When Zr2TiMoN4 (I-4m2, no. 119) ((001) biaxial strain, ε = -2%) is calculated with r2SCAN meta-GGA, the N(E) within ~0.2 eV of EF is 0.538 states/eV per atom, the elastic strain energy is 19.10 meV per atom and the mean in-plane stress σ∥ (positive = tensile) is -14.68 GPa.
When SnPb2SiGe4 (Amm2, no. 38) ((010) biaxial strain, ε = -1.5%) is calculated with LAK (remark: doubtful: the average over energy may be far from the value at the Fermi level itself, and can even change the other way), the N(E) within ~0.2 eV of EF is 0.050 states/eV per atom.
When Na3Bi2 (C2/c, no. 15) (uniaxial strain ε = +2.4% along [100]) is calculated with r2SCAN meta-GGA (remark: doubtful), the N(E) within ~0.2 eV of EF is 0.290 states/eV per atom.
When Ba2TaSnO6 (P4/mmm) is calculated with DFT-LDA (remark: doubtful), the N(E) within ~0.2 eV of EF is 0.084 states/eV per atom.
We ran r2SCAN meta-GGA on Ru2NiAl3 (Cmmm) (remark: doubtful: the average over energy may be far from the value at the Fermi level itself, and can even change the other way) and found that its N(E) within ~0.2 eV of EF is 0.228 states/eV per atom.
We ran r2SCAN meta-GGA on antiperovskite Sc3AlC (Pm-3m, no. 221) (lattice fixed to that of Sc3GaC) (remark: doubtful) and found that its N(E) within ~0.2 eV of EF is 0.130 states/eV per atom.
As measured, VFe (Pm-3m) has a shear modulus of 65.6 GPa (ultrasonic pulse-echo). We ran vdW-DF-cx on VFe (Pm-3m, no. 221) and found that its N(E) within ~0.2 eV of EF is 1.352 states/eV per atom, its average vF is 2.783 10⁵ m/s, its spin polarization P close to the Fermi level is 60.98 %, its Hill shear modulus is 67.19 GPa, its Young's modulus (Voigt–Reuss–Hill average) is 184.8 GPa and its elastic constant C11 is 306.0 GPa.
When Mg2Al5 (I4/mmm, no. 139) (uniaxial strain ε = +2.4% along [110]) is calculated with r2SCAN meta-GGA, the N(E) within ~0.2 eV of EF is 0.364 states/eV per atom.
We ran DFT (PBEsol) on GaAlNP (Pmm2, no. 25) ((001) biaxial strain, ε = +0.5%) (remark: doubtful) and found that its N(E) within ~0.2 eV of EF is 0.035 states/eV per atom.
When CoAuGa2Al2 (R-3m) is calculated with DFT (PBEsol), the N(E) within ~0.2 eV of EF is 0.509 states/eV per atom.
We ran DFT (PBE) on a sheet of HfZrMoSe6 and found that its N(E) within ~0.2 eV of EF is 0.396 states/eV per atom, its spin polarization P close to the Fermi level is 55.47 % and its max. atomic spin moment ms is 1.487 μ_B.
When Pt3NiGeSi3 (Pm, no. 6) (external pressure of 8 GPa) is calculated with DFT (PBEsol), the N(E) within ~0.2 eV of EF is 0.266 states/eV per atom.
We ran DFT (PBE) on HgSb3 (Pm-3m) and found that its N(E) within ~0.2 eV of EF is 0.706 states/eV per atom.
When Sn4C3Ge (P-4m2, no. 115) is calculated with r2SCAN meta-GGA, the N(E) within ~0.2 eV of EF is 0.086 states/eV per atom.
When TaZr2W4Al (P4/mmm) is calculated with DFT (PBE), the N(E) within ~0.2 eV of EF is 1.048 states/eV per atom.
We ran DFT (PBEsol) on BaSi2 (P6/mmm) and found that its N(E) within ~0.2 eV of EF is 0.579 states/eV per atom and its average vF is 5.496 10⁵ m/s.